DFT results

r²SCAN gives chalcopyrite CdSiAs$_2$ [#122] (under biaxial strain of +2% in the (100) plane) (remark: without LO-TO splitting) a highest optical phonon frequency at Γ of 375 cm⁻¹.

MACE-MPA-0 (machine-learned potential) predicts that ZrRuFeSn [F-43m] has a ΔH$_f$ of -0.4 eV atom⁻¹.

DD-r2SCANH predicts that BeZnSe$_2$ [#26] has a computed energy band gap of 4.0 eV.

r²SCAN gives BaLaCu$_4$ [#191] (using the BaLaZn$_4$ cell parameters) a ρ × λ parallel to the c axis of 55.86 10⁻¹⁶ Ω m².

WC predicts that PdNiSn4 [P4/mmm] has a ΔH$_f$ of -0.3 eV atom⁻¹.

HSE predicts that NH$_4$I [#44] (using the NH$_4$At cell parameters) (remark: doubtful: the pseudopotential, basis or grid may have caused an error) has a computed minimum direct energy gap of 7.957 eV.

r²SCAN predicts that BaMgCu$_2$P$_2$ [#164] (under biaxial strain of -1% in the (11-20) plane) (remark: without LO-TO splitting) has a highest optical phonon frequency at Γ of 282 cm⁻¹.

AM05 gives Rh5Ni [P4/mmm] (-2% uniaxial strain along [001]) a D(E) averaged from about 0.2 eV below to about 0.2 eV above E$_F$ of 1.403 states/eV per atom, an energy relative to the unstrained structure of 4.257 meV/atom and a tension-positive uniaxial stress of -5.356 GPa.

GGA-PBEsol gives NaNiO$_2$ [#14] a D(E) averaged from about 0.2 eV below to about 0.2 eV above E$_F$ of 0.198 states/eV per atom, a spin polarisation near the Fermi level of 94.75 % and a largest on-site spin moment of 0.720 μB. In experiments on NaNiO2 (monoclinic Jahn-Teller distorted layered structure, C2/m), the ordered moment is 1 μB (powder, for Ni, neutron diffraction).

HSE gives LiKMoSe$_4$ [#82] a computed energy band gap of 2.0 eV.

GGA-PBEsol predicts that AgGaZn$_5$ [#123] has a V/N of 16 Å^3/atom.

HSE predicts that LaBrClI [Pm] (+1.12% shear strain between [100] and [010]) has a lowest ω$_{opt}$(Γ) (< 0 if imaginary) of 58.22 cm⁻¹.

vdW-DF3-opt2 gives CdBiP [#24] a V/N of 27 Å^3/atom.

GGA-PBEsol predicts that Sc$_2$PdAu [#225] has a D(E) averaged from about 0.2 eV below to about 0.2 eV above E$_F$ of 0.788 states/eV per atom and a mean magnitude of the group velocity on the Fermi surface of 5.168 10⁵ m/s.

r²SCAN predicts that NbSn$_2$PtSe$_8$ [#10] (remark: doubtful: it includes the strain energy of another functional's geometry) has a ΔH$_f$ of -0.5 eV atom⁻¹.

r²SCAN predicts that Ca3CoC4 [C2/m] (-1% biaxial strain in the (100) plane) has a V/N of 15 Å^3/atom.

vdW-DF3-opt2 predicts that ordered AlTe$_{0.25}$Se$_{0.25}$S$_{0.5}$ [#160] (at 4 GPa) has a computed energy band gap of 0.2 eV.

r2SCAN+D4 gives Zn2Ga3AlO8 [R-3m] (+3% biaxial strain in the (0001) plane, other dimensions held) a one-third of the trace of the high-frequency dielectric tensor of 3.808, a zero-frequency electronic refractive index (directional average) of 1.951 and a double refraction (n$_e$ − n$_o$) of -0.042.

DFT-LDA predicts that MgPdCuSi [F-43m] has a V/N of 13 Å^3/atom.

HSE gives KNbO$_3$ [#99] (-4.5% [001] uniaxial strain, lateral dimensions fixed) (remark: doubtful: two programs disagree under PBEsol; without LO-TO splitting) a highest optical phonon frequency at Γ of 507 cm⁻¹. Experimentally, unstrained KNbO3 (orthorhombic perovskite, Amm2) has a highest zone-centre phonon of 600 cm⁻¹ (ceramic, 300 K, Raman).

rSCAN predicts that Al4P3As [P3m1] has a computed energy band gap of 2.0 eV.

HSE predicts that ordered Sn$_{0.25}$Si$_{0.75}$ [#156] (-3% uniaxial strain parallel to [0001]) has a computed minimum direct energy gap of 0.481 eV.

EAM (force field) predicts that WTa$_2$Mo$_6$ [#162] has an incompressibility of 265 GPa.

MACE-MPA-0 (machine-learned potential) predicts that ordered Mg$_{0.8}$Zn$_{0.2}$S$_{0.4}$Te$_{0.4}$Se$_{0.2}$ [#8] has a polycrystalline transverse sound velocity of 2.271 km/s and an elastic Debye temperature θ$_D$ of 251.4 K.